First-principles data

wurtz-stannite CZGSe
functional: HSE06
theoretical smallest direct band-gap energy E$_{g}$,dir: 0.94 eV
experiment: Cu2ZnGeSe4 (I-4): band gap = 1.38 eV (powder, diffuse reflectance)

DyO(OH) (P-421m)
functional: HSE06
remark: 4f levels left out
theoretical smallest direct band-gap energy E$_{g}$,dir: 6.78 eV

Ba$_{3}$MnO$_{5}$ (I4/mcm, no. 140)
functional: PBE
theoretical smallest direct band-gap energy E$_{g}$,dir: 0.76 eV

YAgB$_{4}$S$_{8}$ (C2, no. 5)
functional: HSE06
theoretical smallest direct band-gap energy E$_{g}$,dir: 3.15 eV

lanthanum nickel manganite (P2$_{1}$/c, no. 14)
functional: HSE06
theoretical smallest direct band-gap energy E$_{g}$,dir: 3.56 eV
volumetric mass density: 6.99 g cm⁻³

Ca2ZrTe4 (Cmmm)
functional: HSE06
theoretical smallest direct band-gap energy E$_{g}$,dir: 0.92 eV

bismuth oxysulfide (Pnnm, no. 58)
functional: HSE06
theoretical smallest direct band-gap energy E$_{g}$,dir: 2.09 eV
volumetric mass density: 8.96 g cm⁻³
decomposition energy (negative if stable): -3 meV per atom

KAuO (Imma, no. 74)
functional: HSE06
theoretical smallest direct band-gap energy E$_{g}$,dir: 2.85 eV
volumetric mass density: 4.54 g cm⁻³
decomposition energy (negative if stable): 37 meV per atom

thallium indium disulfide (I4/mcm, no. 140)
functional: PBEsol
theoretical smallest direct band-gap energy E$_{g}$,dir: 0.65 eV
experiment: TlInS2 (monoclinic layered, C2/c): smallest direct gap = 2.28 eV (300 K, optical measurements)

O3-NaScO$_{2}$
functional: HSE06
theoretical smallest direct band-gap energy E$_{g}$,dir: 6.54 eV

RhPS (Pca2$_{1}$, no. 29)
functional: HSE06
theoretical smallest direct band-gap energy E$_{g}$,dir: 2.54 eV

cesium hydroxide (Cmc2$_{1}$, no. 36)
functional: HSE06
theoretical smallest direct band-gap energy E$_{g}$,dir: 5.43 eV

KMnSb (P4/nmm, no. 129)
functional: HSE06
theoretical smallest direct band-gap energy E$_{g}$,dir: 1.74 eV

cadmium ferrite (R3m, no. 160)
functional: r2SCAN+U
theoretical smallest direct band-gap energy E$_{g}$,dir: 2.07 eV
experiment: CdFe2O4 (alloy, Fd-3m): smallest direct gap = 2.1 eV (film, 130 nm, optical absorption)

Ba2Fe2O5 (C2)
functional: r2SCANh
theoretical smallest direct band-gap energy E$_{g}$,dir: 3.63 eV
volumetric mass density: 5.34 g cm⁻³

NaBeP (P$\bar{6}$m2, no. 187)
functional: HSE06
theoretical smallest direct band-gap energy E$_{g}$,dir: 2.41 eV

Ca$_{2}$ZnF$_{6}$ (Ccce, no. 68)
functional: r²SCAN
theoretical smallest direct band-gap energy E$_{g}$,dir: 6.47 eV

AcVO$_{4}$ (I4$_{1}$/amd, no. 141)
functional: r²SCAN
theoretical smallest direct band-gap energy E$_{g}$,dir: 3.58 eV

Ba$_{2}$La$_{6}$O$_{11}$ (R$\bar{3}$m, no. 166)
functional: HSE06
theoretical smallest direct band-gap energy E$_{g}$,dir: 4.08 eV

K$_{4}$HgP$_{2}$ (R$\bar{3}$m, no. 166)
functional: HSE06
theoretical smallest direct band-gap energy E$_{g}$,dir: 1.66 eV
volumetric mass density: 2.75 g cm⁻³
decomposition energy (negative if stable): -79 meV per atom

Rb$_{2}$VNCl$_{5}$ (I4/mmm, no. 139)
functional: r2SCAN+rVV10
theoretical smallest direct band-gap energy E$_{g}$,dir: 0.85 eV

LiNbSe2 (P63/mmc)
functional: HSEsol
theoretical smallest direct band-gap energy E$_{g}$,dir: 1.83 eV
volumetric mass density: 6.13 g cm⁻³

SrYbO$_{2}$ (R$\bar{3}$m, no. 166)
functional: HSE06
theoretical smallest direct band-gap energy E$_{g}$,dir: 0.84 eV

KCu$_{2}$VSe$_{4}$ (Ama2, no. 40)
functional: HSE06
theoretical smallest direct band-gap energy E$_{g}$,dir: 1.75 eV